Simulation summary

LaRhC2 in No. 76, substitutional Ni impurity at the Rh site (Ni(Rh)), 1 out of 8; DFT-r2SCAN; substitution energy E_sub: 0.3 eV
SrMgAuAg in No. 160, (11-20) slab, 11.7 Å thick film; DFT-HSE06; calculated band gap: 0.0 eV
MgTi4N5 in No. 71, (010) slab, 8.4 Å thick film; DFT-r2SCAN; mean nearest-neighbour distance: 2.038 Å; separation of the film's two opposite outermost atomic planes: 6.548 Å; shortest interatomic distance: 1.942 Å
Rb2PuCl6 in No. 164, (10-10) slab, 12.5 Å thick film; DFT-HSE06; calculated band gap: 2.8 eV
Ba3MgAg3 in No. 2; DFT-PBEsol; density of states N(E) averaged over approximately E_F ± 0.4 eV: 0.692 states/eV per atom
Tc2P3, (100) thin film, ca. 10 Å thick, outermost phosphorus exchanged for antimony; SCAN+rVV10; vacuum work function: 4.7 eV
ZrW2O8 in P-3m1; r2SCAN+D3(BJ); m_e*: 0.81 m_e
Ca4NiO6 in R-3c; r2SCAN+rVV10; calculated largest gap near E_F: 2.730 eV; calculated energy of the lowest unoccupied state relative to the highest occupied state: 1.787 eV
Nb in No. 227; DFT-r2SCAN; volume per atom: 19 Å³/atom; vs measured: Nb (Im-3m): volume 18.07 Å³/atom (diffraction)
Ca5Ga3 in No. 69; DFT-r2SCAN; cell parameter a: 11.20 Å; unit-cell edge length b: 11.21 Å; lattice constant c: 14.85 Å
Ba3Sr2Sb3 in P63/mcm, neutral Ba-on-Sr antisite, 32-atom cell, from the pure elements; DFT-PBEsol; energy of formation: 0.0 eV
RuSn2 in No. 140, substitutional W impurity at the Sn site (W(Sn)), 1 out of 16; PET-OMat-S (machine-learned potential); substitution energy E_sub: 1.8 eV